DFT results

compound	symmetry	system	functional	remark	calculated smallest direct gap [eV]	lab value
C4HfSi3	P3m1, No. 156	pressure: 1.5 GPa	PBE	-	0.946	-
AsO6PbSb	P-31c, No. 163	-1.2% biaxial strain parallel to (0001)	HSE06@PBE	-	3.791	-
ordered Ga0.75Al0.25N	P-43m, No. 215	+1.6% biaxial strain parallel to (001), zero out-of-plane strain	HSE06@PBE	-	3.332	Ga0.75Al0.25N (alloy, P63mc): band gap 3.95 eV (film, 106 nm, 300 K, spectroscopic ellipsometry)
O10SbTa3	P4mm, No. 99	pressure: 6 GPa	PBEsol	-	1.783	-
MoS2Se2W	P-6m2, No. 187	under uniaxial strain of +1% in the [1-100] direction, other dimensions fixed	LDA	-	0.804	MoS2Se2W (alloy, P63/mmc): optical gap 1.74 eV (nanostructure, UV-Vis absorbance)
AlInS3	P63/mmc, No. 194	uniaxial strain ε = -0.5% along [11-20]	r2SCAN	-	1.848	-
CSn	P63mc, No. 186	-	HSE06@PBE	-	1.405	-
β-N4Sn3	-	-	WC	doubtful: the gap is so narrow that the bands may be crossed or inverted	0.118	N4Sn3 (γ, spinel, Fd-3m): band gap 1.55 eV